First-principles data

## 1T-PtS2 (P-3m1)
HSE06+D3(BJ) results
theoretical band gap: 0.64 eV
lab value: band gap = 0.95 eV (layer-type structure)

## 3R-LaCuO2, -1.2% biaxial strain in the (0001) plane
PBEsol+U results
remark: without LO-TO splitting
highest zone-center phonon frequency: 638 cm⁻¹
lab value: unstrained LaCuO2 (3-layer polytype, R-3m): highest zone-centre phonon = 652 cm⁻¹ (powder, Raman)

## Ga4NAs3 (Cm, no. 8)
optB86b-vdW results
remark: doubtful: it includes the strain energy of another functional's geometry
formation energy: -0.22 eV per atom

## LiCa2NS (P4/mmm, no. 123)
DFT (PBEsol) results
lowest optical phonon at the zone centre (negative if imaginary): 80.32 cm⁻¹

## ZrTiZn (P4/nmm)
DFT (r2SCAN) results
resistivity times mean free path, ρλ (along c): 20.96 10⁻¹⁶ Ω m²

## Co5Pt (Cmmm, no. 65)
rVV10 results
density of states within about 0.2 eV of the Fermi level: 1.135 states/eV per atom
spin polarisation near the Fermi level: -65.48 %
largest spin moment on one atom: 1.660 μB

## BaCaPbBi (Pmmm)
PET-OMAD-S (machine-learned potential) results
bulk modulus: 31 GPa

## Ti4GaO2S (P-6m2, no. 187)
MACE-MPA-0 (machine-learned potential) results
remark: doubtful: it relaxed to a cell whose proportions differ from the given one's by over 8%
lowest optical phonon at the zone centre (negative if imaginary): 94.13 cm⁻¹

## LiIn2SbTe2 (I-4m2, no. 119)
PET-OMAD-S (machine-learned potential) results
formation energy: -0.41 eV per atom

## KGaGeSe4 (I-4, no. 82)
HISS results
hole mass (harmonic mean over directions): 1.047 m_e
highest zone-centre vibration of the computed cell: 292.4 cm⁻¹

## Ti2MoAl (P4/mmm, no. 123)
hybrid DFT (HSE06) results
elastic constant C13: 94.93 GPa
elastic constant C33: 223.6 GPa
elastic constant C44: 44.14 GPa
Poisson's ratio (Hill average): 0.322
longitudinal speed of sound in a polycrystal: 6.338 km/s
transverse speed of sound in a polycrystal: 3.247 km/s

## Hf5In (P-62m, no. 189)
DFT (PBEsol) results
elastic constant C33: 202.2 GPa
elastic constant C44: 57.16 GPa
Drude plasma energy (mean over directions): 2.863 eV
Drude plasma energy (in the basal plane): 2.785 eV
Drude plasma energy (along c): 3.012 eV
resistivity times mean free path, ρλ (mean over directions): 20.07 10⁻¹⁶ Ω m²

## Ag2TeBr6 (R-3)
LDA (VWN) results
theoretical band gap: 2.00 eV

## hexagonal Ni3Sn, +1.2% uniaxial strain along [1-100]
HSEsol+SOC results
density of states within about 0.2 eV of the Fermi level: 0.314 states/eV per atom
energy relative to the unstrained cell: 1.338 meV/atom
uniaxial stress, positive in tension: 2.882 GPa

## Ba2IrZnN (P4/mmm, no. 123)
SevenNet-l3i5 (machine-learned potential) results
lowest optical phonon at the zone centre (negative if imaginary): 39.71 cm⁻¹

## BeCdGe2Bi4 (I-4, no. 82)
DFT (r2SCAN) results
volume: 31.4 Å³ per atom

## Au3SnBi2 (I4/mmm, no. 139)
DFT (PBEsol) results
volume: 24.2 Å³ per atom

## BaSrF2 (R-3m), +3% biaxial strain in the (0001) plane
PET-MAD-S 1.6 (machine-learned potential) results
remark: without LO-TO splitting
highest zone-center phonon frequency: 275 cm⁻¹

## Pt2Au3 (R-3m, no. 166), -2% biaxial strain in the (0001) plane
MACE-MPA-0 (machine-learned potential) results
remark: without LO-TO splitting
highest zone-center phonon frequency: 139 cm⁻¹

## Ba2SeH2 (P-3m1, no. 164), at 2 GPa
r2SCAN+D4 results
lowest optical phonon at the zone centre (negative if imaginary): 76.29 cm⁻¹
mean electronic relative permittivity: 4.196
long-wavelength refractive index (mean over directions): 2.049
birefringence (extraordinary less ordinary index): -0.006

## NbZrS2Te2 (Cm, no. 8)
HSE06+D3(BJ) results
remark: without LO-TO splitting
highest zone-center phonon frequency: 358 cm⁻¹

## MgWRh2 (P4/mmm, no. 123), +3% biaxial strain in the (100) plane
PET-OMAD-S (machine-learned potential) results
volume: 15.3 Å³ per atom

## Mn3Sn (Pm-3m, no. 221)
r2SCAN+rVV10 results
remark: not the ground state
formation energy: -0.04 eV per atom

## Zn2Al2O5 (Ima2)
rigid-ion Morse (force field) results
lowest optical phonon at the zone centre (negative if imaginary): -164.9 cm⁻¹